Simulation summary

trigonal ordered PbSe0.5Te0.5 [P3m1], on the lattice of Hg2SeTe
functional: DFT-PBE
remark: without LO-TO splitting
highest-frequency Γ mode without LO–TO splitting: 129 cm^-1

trigonal PbSnSSe [P3m1]
functional: DFT (LDA)
V/N: 26.3 Å³/atom

monoclinic Al3Sc2YN6 [Cm]
functional: DFT-PBEsol
static dielectric constant κ: 11.6

orthorhombic Ni3Hf2Si4 [Cmce]
functional: DFT-PBE
unit-cell edge length a: 5.191 angstrom
cell length b: 13.68 angstrom
c lattice constant: 6.879 angstrom
density: 8.774 g/cc
mean nearest-neighbour (NN) spacing: 2.422 angstrom
shortest Si nearest-neighbour distance: 2.294 angstrom

cubic AcH2 [Fm-3m], -2.25% uniaxial strain along [111]
functional: SevenNet-l3i5 (machine-learned potential)
remark: without LO-TO splitting
highest-frequency Γ mode without LO–TO splitting: 934 cm^-1

WMoO4 [P-6m2], -2% biaxial strain in the (0001) plane
functional: PET-OMat-S+D3(BJ) (machine-learned potential)
strain energy per atom: 21.91 meV per atom
mean in-plane normal stress in the tension-positive convention: -15.58 GPa

hexagonal IrRu5 [P-6m2], +0.8% uniaxial strain along [1-100]
functional: DFT (LDA)
V/N: 13.3 Å³/atom

berlinite AlPO4 [P3121]
functional: DFT-PBE
V/N: 13.8 Å³/atom
experiment: volume = 12.89 Å³/atom (diffraction)

trigonal Pt2MoSe6 [P-3m1]
functional: DFT (LDA)
remark: doubtful: it includes the strain energy of another functional's geometry
formation energy from the elements: -0.35 eV/atom

hexagonal ZrN [P63/mmc]
functional: DFT-PBE
density: 7.199 g/cc
mean nearest-neighbour (NN) spacing: 2.300 angstrom
unit-cell edge length a: 3.194 angstrom
c lattice constant: 5.496 angstrom
average Zr-site bond length (6 nearest neighbors): 2.300 angstrom
experiment: ZrN (NaCl type, Fm-3m): density = 7.349 g/cm³ (X-ray density)

NaCd4As3 [R-3m]
functional: PET-OMAD-S (machine-learned potential)
V/N: 23.9 Å³/atom
experiment: volume = 24.12 Å³/atom (200 K, diffraction)

trigonal Sn6AgCoAu4 [P3m1]
functional: PET-OMat-S (machine-learned potential)
remark: without LO-TO splitting
highest-frequency Γ mode without LO–TO splitting: 219 cm^-1

monoclinic ReWNb2Zr2 [C2/m]
functional: DFT-PBEsol
K0: 195 GPa

trigonal ZrCdCSe [P3m1], +1% uniaxial strain along [0001]
functional: SevenNet-l3i5 (machine-learned potential)
remark: without LO-TO splitting
highest-frequency Γ mode without LO–TO splitting: 652 cm^-1

orthorhombic ordered In0.5Al0.25Ga0.25As0.25Sb0.75 [Amm2]
functional: DFT (LDA)
V/N: 29.5 Å³/atom

orthorhombic AgYSTe [Pmm2], -2% biaxial strain in the (001) plane
functional: DFT (LDA)
calculated band-gap energy: 0.16 eV

trigonal ordered In0.5Ga0.5P [P3m1]
functional: DFT-PBEsol
density: 4.511 g/cc
mean nearest-neighbour (NN) spacing: 2.405 angstrom
unit-cell edge length a: 3.986 angstrom
c lattice constant: 6.594 angstrom
average P-site bond length (4 nearest neighbors): 2.453 angstrom

trigonal Al2LuScO6 [P-3m1]
functional: DFT-PBEsol
formation energy from the elements: -3.41 eV/atom

rhombohedral Pt3PO4F3 [R3]
functional: PBE0@PBE
calculated band-gap energy: 2.80 eV

2H-PbI2 [P-3m1], -0.75% biaxial strain in the (0001) plane
functional: GW (G0W0 from LDA)
calculated Eg^dir: 3.120 eV
experiment: unstrained PbI2 (P-3m1): band gap = 2.55 eV (a direct gap, at about 4 K, from the exciton series)

tetragonal ScCsCl4 [P42/nmc]
functional: DFT-PBEsol
V/N: 37.0 Å³/atom

monoclinic TaHfO4 [P21/c]
functional: TPSS
remark: doubtful: it includes the strain energy of another functional's geometry
relative energy E_rel (reference: R-3m structure): -79.40 meV per atom

trigonal In2AuPd2Ag [P3m1], +1.6% biaxial strain in the (11-20) plane
functional: DFT-PBEsol
remark: doubtful
longest Ag–X distance (X = first-shell neighbor): 3.440 angstrom

monoclinic Zn2As3I [C2/c]
functional: GLLB-SC
electron effective mass: 0.26 m_e